DFT results

GeSi7 (space group Amm2) by GGA-PBEsol → G_H 60.56 GPa, Hill-averaged Young's modulus 148.6 GPa, ν_VRH 0.227, estimated Vickers hardness (empirical correlation) 9.145 GPa, longitudinal acoustic velocity (polycrystalline average) 7.902 km s⁻¹
WS2, sheet by PBEsol+SOC → calculated E_g 0.0 eV
V2Ir3Cu3 (space group P-4m2, #115), under 10 GPa pressure by BLYP → density of electronic states g(E) within roughly 0.2 eV on either side of the Fermi level 0.981 states/eV per atom
ordered InTe0.25Se0.25S0.5, sheet, uniaxial strain ε_yy = -2%, y in-plane and ⊥ shortest lattice vector by r²SCAN (remark: doubtful) → IP 6.2 eV
ordered Mo0.25W0.75S2 (space group R3m, #160), (0001) plane strained biaxially by -2.25% by LDA (VWN) → calculated E_g 0.9 eV; vs measured: Mo0.25W0.75S2 (R3m): band gap = 2.27 eV (nanostructure, 1 layer, 295 K, scanning tunnelling spectroscopy)
PC2N (space group P2221) by GGA-PBEsol → E_f 0.8 eV atom⁻¹
SnPt2S6 (space group P-3m1), +2% biaxial strain in the (0001) plane by PET-OMat-S+D3(BJ) (machine-learned potential) → cell volume per atom 19 Å^3/atom
GdPtAl (space group Pnma, #62) by PBE+U → total magnetic moment per atom 2.4 μB per atom
ordered Sn0.5Si0.5O2 (space group Cmmm, #65), under 6 GPa pressure by r²SCAN → cell volume per atom 10 Å^3/atom
CrFeZnIn (space group P4mm, #99) by SevenNet-0 (machine-learned potential) (remark: without LO-TO splitting) → highest phonon wavenumber at q = 0 (without LO–TO splitting) 189 cm^-1
MnPtSe2 (space group P-3m1, #164) by GGA-PBE (remark: doubtful) → density ρ 9.057 g/cm³
BaSrCaMgSi2O8 (space group P3m1), -1.5% uniaxial strain along [0001] by GGA-PBE → mean transverse strain ε_trans 0.314 %
B4N3P (space group Amm2, #38) by GGA-PBEsol → E_f -0.7 eV atom⁻¹
ordered ZnS0.25Se0.25Te0.5 (space group Pm, #6), under 0.5 GPa pressure by GGA-PBE → effective mass of electrons 0.10 m_0
In2AlN2As (space group P3m1, #156) by PET-OMat-S (machine-learned potential) → cell volume per atom 18 Å^3/atom
GdNiAl3 (space group I4mm, #107) by GGA-PBEsol → calculated E_g 0.0 eV
HfZrO4 (space group R-3m), on the lattice of HfTiO4 by LDA+U → orientationally averaged effective hole mass (harmonic average) 0.699 m_0
Pb2SnTiO6 (space group P4/mmm, #123) by GGA-PBEsol → cell volume per atom 13 Å^3/atom
ordered SnS1.75Se0.25 (space group Cm, #8), under uniaxial strain of +1% in the [001] direction by LDA → cell volume per atom 22 Å^3/atom
GeSi11 (space group P3m1) by SCAN (remark: doubtful: it includes the strain energy of another functional's geometry) → E_f 0.0 eV atom⁻¹
Ti4C3N (space group R-3m, #166) by PET-OMat-S (machine-learned potential) → E_f -1.1 eV atom⁻¹
cubic SrTiO3 (space group Pm-3m), -3% uniaxial strain along [001] by LDA → strain energy E_s 12.15 meV/atom, uniaxial stress σ (positive in tension) -11.64 GPa
Hf4CN3 (space group Cmmm), -1.5% uniaxial strain along [010] by GGA-PBEsol → largest N–ligand distance in the first coordination shell 2.282 Å, mean transverse strain ε_trans 0.226 %
Ni2Cu2N (space group P4/mmm), -0.8% uniaxial strain along [110] by GGA-PBEsol (remark: doubtful) → density of electronic states g(E) within roughly 0.2 eV on either side of the Fermi level 0.660 states/eV per atom, degree of spin polarisation around E_F -32.17 %